Calculated properties

tetragonal Co2FeF6 (P4_2/mnm)
functional: HSE06
calculated smallest direct band-gap energy Eg,dir: 3.54 eV

Rb3As2Br9 (P-3m1)
functional: HSE06
calculated smallest direct band-gap energy Eg,dir: 2.45 eV
calculated E_gap with SO coupling: 2.41 eV

La2NSeF (C2/m)
functional: HSE06
calculated smallest direct band-gap energy Eg,dir: 3.29 eV
calculated E_gap with SO coupling: 3.01 eV

monoclinic Co2SbBr8 (C2/m)
functional: HSE06
calculated smallest direct band-gap energy Eg,dir: 0.64 eV
calculated E_gap with SO coupling: 0.51 eV

cubic Cs2RbYF6 (Fm-3m)
functional: HSE06
calculated smallest direct band-gap energy Eg,dir: 8.44 eV
calculated E_gap with SO coupling: 8.38 eV

monoclinic KWO(P2O7) (P2_1/c)
functional: HSE06
calculated smallest direct band-gap energy Eg,dir: 3.07 eV

triclinic Na2Sb5O3(SCN)2F9 (P-1)
functional: HSE06
calculated smallest direct band-gap energy Eg,dir: 4.13 eV
calculated E_gap with SO coupling: 4.01 eV
calculated min. direct gap (incl. SOC): 4.08 eV

monoclinic Mn4Ta2O9 (Cc)
functional: HSE06
calculated smallest direct band-gap energy Eg,dir: 4.07 eV
calculated E_gap with SO coupling: 3.92 eV
measured: Mn4Ta2O9 (P-3c1): band gap = 3.5 eV (powder, UV-vis diffuse reflectance)